First-principles data

Within DFT (PBEsol), K2ClBr (space group R-3m, #166) is found to have a volume of 32.4 Å³/atom.
Within PET-OMat-S (machine-learned potential), Zr3TiGaAl3 (space group Pm, #6) is found to have a volume of 18.5 Å³/atom.
Mo5Ni (space group P-6m2) was studied in DFT (PBEsol), where its volume equals 14.7 Å³/atom.
hexagonal NiSe was studied in DFT (PBEsol), where its volume equals 14.7 Å³/atom. In experiments on it, the volume is 15.51 Å³/atom (diffraction).
Cu3In2GaO6 (space group P-3m1, #164) was studied in MACE-MPA-0 (machine-learned potential), where its volume equals 13.4 Å³/atom.
Within MACE-MPA-0 (machine-learned potential), MgZn5Te6 (space group Cm, #8) is found to have a volume of 30.7 Å³/atom.
Within DFT (PBE), Li2GaAlO4 (space group C2221, #20) (+2% biaxial strain parallel to (001)) is found to have a volume of 11.4 Å³/atom.
Within DFT (PBE), MgSiN2 (space group R3m, #160) (-1.5% biaxial strain parallel to (0001)) is found to have a volume of 10.8 Å³/atom.
Within DFT (PBEsol), YAlO3 (space group R-3c, #167) (ε_[0001] = +1.5%, uniaxial) is found to have a volume of 10.1 Å³/atom. Measurements on unstrained YAlO3 (P63/mmc) find a volume of 12.34 Å³/atom (diffraction).
Si3GeO8 (space group Pmmm, #47) was studied in DFT (r2SCAN), where its volume equals 8.2 Å³/atom.
InPS4 (space group I-4, #82) (ε_[001] = -3%, uniaxial) was studied in PET-OMAD-S (machine-learned potential), where its volume equals 24.0 Å³/atom. Experimentally, unstrained InPS4 (I-4) has a volume of 23.87 Å³/atom (diffraction).
CsLaTe2 (space group R-3m, #166) was studied in MACE-MPA-0+D3(BJ) (machine-learned potential), where its volume equals 42.6 Å³/atom.
Within PET-OMat-S (machine-learned potential), Nb2WMo2 (space group I4/mmm, #139) (ε_[100] = -1.5%, uniaxial) is found to have a volume of 16.7 Å³/atom.
Ga4AlAs5 (space group Cm, #8) (ε_[010] = -1%, uniaxial) was studied in DFT (PBE), where its volume equals 23.8 Å³/atom.
CaMnO3 (space group Pm-3m, #221) was studied in DFT (r2SCAN), where its volume equals 10.4 Å³/atom.
Si5C (space group P3m1, #156) was studied in DFT (PBEsol), where its volume equals 16.6 Å³/atom.